Computed values

When WMoS₃Se (P3m1, no. 156) (+0.8% isotropic strain within the (0001) plane) is calculated with PBE+D3(BJ), the calculated lowest direct bandgap is 1.036 eV.

When a sheet of Sb2S3 is calculated with HSE03, the calculated lowest direct bandgap is 1.845 eV.

When zinc-blende GaAs (F4̄3m, no. 216) is calculated with PBE+rVV10L, the calculated lowest direct bandgap is 0.232 eV. Experiment gives it a band gap of 1.42 eV (zincblende, 300 K, spectroscopic ellipsometry).

We ran HSE06@PBE on TaO₂F (P4₂/mmc, no. 131) (-2.4% (100) biaxial strain, out-of-plane dimension fixed) and found that its calculated lowest direct bandgap is 4.487 eV. In experiments on unstrained TaO2F (perovskite-type with empty A site, Pm-3m), the band gap is 4.1 eV (powder, diffuse reflectance).

When Sr₄Cl₅F₃ (P4̄3m, no. 215) is calculated with r²SCAN, the calculated lowest direct bandgap is 5.802 eV.

We ran revPBE on HfSnO₄ (P4̄m2, no. 115) and found that its calculated lowest direct bandgap is 1.859 eV.

When MgGeO₂ (Amm2, no. 38) (at p = 15 GPa) is calculated with PBE, the calculated lowest direct bandgap is 1.326 eV.

When a nanosheet of GaS is calculated with LDA, the calculated lowest direct bandgap is 2.670 eV.

We ran HSE06@PBE on α-quartz-type GaAsO4 (P3121) (-0.8% biaxial strain in the (10-10) plane) and found that its calculated lowest direct bandgap is 5.193 eV.

We ran HSE06@PBE on vacancy-ordered double perovskite Cs₂SnCl₆ (+0.8% uniaxial strain parallel to [001]) and found that its calculated lowest direct bandgap is 3.973 eV. In experiments on unstrained Cs2SnCl6 (vacancy-ordered double perovskite, Fm-3m), the band gap is 3.9 eV.

We ran PBE on RbLiClBr (R3m, no. 160) and found that its calculated lowest direct bandgap is 4.444 eV.

When Pb₂MgBr₆ (P3̄m1, no. 164) is calculated with HSE06@PBE, the calculated lowest direct bandgap is 3.864 eV.

We ran HSE06@PBE on Cd2SiO4 (I4/mmm) and found that its calculated lowest direct bandgap is 3.242 eV.

We ran HSE06@PBE on InAuS₃ (C2/c, no. 15) (+2.4% isotropic strain within the (100) plane) and found that its calculated lowest direct bandgap is 1.373 eV.

We ran LDA on Sr₂GeTe₃ (P3̄m1, no. 164) and found that its calculated lowest direct bandgap is 0.939 eV.

When tetragonal GeO₂ is calculated with HSEsol, the calculated lowest direct bandgap is 3.042 eV. Experiment gives it a band gap of 4.6 eV (rutile).

We ran SCAN on alpha-CsPbI₃ (Pm3̄m, no. 221) and found that its calculated lowest direct bandgap is 1.516 eV.

When ordered Al₁.₅Ga₀.₅O₃ (R3, no. 146) is calculated with HSEsol, the calculated lowest direct bandgap is 6.722 eV. Experimentally, Al1.5Ga0.5O3 (alloy, R-3c) has a band gap of 7.88 eV (film, XPS energy-loss onset).

We ran PBE0@PBE on AlBNP (P6̄m2, no. 187) (+3% uniaxial strain parallel to [112̄0]) and found that its calculated lowest direct bandgap is 1.488 eV.

When Au2GaAlS4 (I-4) (at 4.5 GPa) is calculated with HSE06@PBE, the calculated lowest direct bandgap is 1.404 eV.

When cubic perovskite RbMgF₃ (Pm3̄m, no. 221) is calculated with GW (G0W0 from PBE), the calculated lowest direct bandgap is 11.02 eV.

We ran HSE06 on ordered PbS₀.₅Se₀.₅ (R3m, no. 160) and found that its calculated lowest direct bandgap is 1.642 eV. When PbS0.5Se0.5 (alloy, Fm-3m) is measured, the band gap is 0.33 eV (300 K).

When Y₂Ga₂AlInN₆ (P1, no. 1) (+1.5% uniaxial strain parallel to [001]) is calculated with SCAN, the calculated lowest direct bandgap is 2.747 eV.

When YInAlN₃ (Imm2, no. 44) is calculated with rSCAN, the calculated lowest direct bandgap is 1.843 eV.

When Sn₃SiGe₅C₉ (P31m, no. 157) (-1% isotropic strain within the (0001) plane) is calculated with PBEsol, the calculated lowest direct bandgap is 1.815 eV.

When ordered Ga₀.₅Al₀.₅N (Pmc2₁, no. 26) is calculated with HSE06@PBE, the calculated lowest direct bandgap is 4.130 eV.

When ordered LaCl₁.₅Br₁.₅ (Pm, no. 6) (+5.4% [010]/[001] shear strain) is calculated with PBE0, the calculated lowest direct bandgap is 5.625 eV.

When B3 MgO is calculated with HSE06, the calculated lowest direct bandgap is 5.431 eV. When MgO (Fm-3m) is measured, the band gap is 7.8 eV (direct).

When ordered InTe₀.₅Se₀.₅ (R3m, no. 160) (-4.5% (0001) biaxial strain, out-of-plane dimension fixed) is calculated with PBE+D3(BJ), the calculated lowest direct bandgap is 0.630 eV.

When SrO (P63/mmc) (started as P63/mmc) is calculated with GW (G0W0 from PBE), the calculated lowest direct bandgap is 4.152 eV. As measured, SrO (phase not stated) has a smallest direct gap of 5.79 eV (2 K, at X).

When ordered Mg₀.₆₂₅Cd₀.₃₇₅S (P222, no. 16) (under uniaxial strain of +1% in the [100] direction, other dimensions fixed) is calculated with r²SCAN, the calculated lowest direct bandgap is 2.937 eV.

We ran HSE06@PBE on Hf₂ZrSe₆ (P3̄m1, no. 164) (+1.6% (0001) biaxial strain, out-of-plane dimension fixed) and found that its calculated lowest direct bandgap is 1.976 eV.